Simulation summary

[DFT-PBE] C [Fd-3m]: atomic volume = 5.7 Å³ per atom [expt.: volume = 5.67 Å³/atom (323 K, diffraction)]
[RPBE] cubic gallium phosphide, at 0.5 gigapascals: atomic volume = 21.7 Å³ per atom [expt.: GaP (F-43m) at ambient pressure: volume = 20.24 Å³/atom (diffraction)]
[DFT-PBEsol] RuW2MoC4 (ruthenium tungsten molybdenum carbide) [Pmm2]: atomic volume = 10.1 Å³ per atom
[DFT-PBEsol] CsNa3I4 (cesium sodium iodide) [Pm-3m]: atomic volume = 41.1 Å³ per atom
[DFT-PBEsol] L12 Zr3Al, at 8 gigapascals: atomic volume = 19.0 Å³ per atom [expt.: Zr3Al (Pm-3m) at ambient pressure: volume = 21.18 Å³/atom (diffraction)]
[DFT-PBE] cubic aluminum arsenide: atomic volume = 23.5 Å³ per atom [expt.: volume = 22.67 Å³/atom (diffraction)]
[DFT-PBE] cooperite (platinum(II) sulfide), -3% isotropic strain within the (001) plane: atomic volume = 18.4 Å³ per atom [expt.: unstrained PtS (P42/mmc): volume = 18.36 Å³/atom (diffraction)]
[DFT-PBEsol] hexagonal nickel nitride: atomic volume = 9.5 Å³ per atom
[DFT-PBE] LiH (lithium hydride) [Fm-3m], at 5 gigapascals: atomic volume = 7.3 Å³ per atom [expt.: LiH (Fm-3m) at ambient pressure: volume = 8.16 Å³/atom (diffraction)]
[DFT (r2SCAN)] YCu [Pm-3m]: atomic volume = 20.8 Å³ per atom
[DFT-PBE] LaNiC2 (lanthanum nickel carbide) [Amm2]: atomic volume = 14.0 Å³ per atom
[DFT (LDA)] zinc-blende InP [F-43m], +1% biaxial strain in the (111) plane: atomic volume = 25.2 Å³ per atom [expt.: unstrained InP (F-43m): volume = 25.41 Å³/atom (diffraction)]